First-principles data

According to HSE06+D3, InSb3S2Te4 (space group Pm, monoclinic) has a cell length a of 7.196 Å, a b of 4.119 Å, a lattice constant c of 10.44 Å, a theoretical density of 5.797 g/cm³, an avg. NN distance r_NN of 2.736 Å and a lattice parameter β (conventional cell) of 102.4 degrees.

At the PET-OMat-S (machine-learned potential) level, Si3Ge5 (space group P-43m, cubic) (remark: without LO-TO splitting) shows a highest phonon wavenumber at q = 0 (without LO–TO splitting) of 391 1/cm.

At the rVV10 level, C18H4F4N4S4 (space group P-1, triclinic) (at 2 GPa) shows a hole effective mass (harmonic mean over directions) of 1.479 mₑ.

According to DFT (PBEsol), InAlB2N4 (space group P3m1) has a m_e* of 0.40 mₑ.

According to optB88-vdW, ZrPt3 (space group I4/mmm, tetragonal) has a stiffness matrix element C13 of 179.9 GPa, a stiffness matrix element C33 of 312.4 GPa, a stiffness matrix element C44 of 110.6 GPa, a Poisson's ratio ν_H in the Hill approximation of 0.322, a polycrystalline longitudinal sound velocity of 4.479 km/s and a transverse sound velocity v_t of the polycrystalline aggregate of 2.297 km/s.

At the PET-OMAD-S (machine-learned potential) level, thortveitite-type indium disilicate shows a volume per atom of 12.0 Å^3/atom. Experiment gives it a volume of 11.89 Å³/atom (300 K, diffraction).

According to HSE03, BaAg2 (space group P6/mmm, hexagonal) has a theoretical bandgap of 0.00 eV.

According to r2SCAN meta-GGA, NiAg3 (space group P63/mmc, hexagonal) has a density of states within about 0.2 eV of the Fermi energy of 0.473 states/eV per atom.

According to DFT (PBEsol), CsMg3CdP3 (space group Pmm2, orthorhombic) has a formation energy from the elements of -0.55 eV/atom.

At the SG4 level, Pt5PbP (space group P4/mmm, tetragonal) (-1.2% biaxial strain in the (110) plane) shows a density of states within about 0.2 eV of the Fermi energy of 0.371 states/eV per atom, an E_strained − E_unstrained of 5.905 meV atom⁻¹ and an average in-plane stress (σ_xx + σ_yy)/2 (tensile > 0) of -4.917 GPa.

According to DFT (PBEsol), Hf2Ti4NiSb (space group Pm) (+0.8% biaxial strain in the (100) plane) has a theoretical bandgap of 0.00 eV.

At the DFT (PBEsol) level, FePt2Co6 (space group C2/m, monoclinic) shows a formation energy from the elements of 0.00 eV/atom.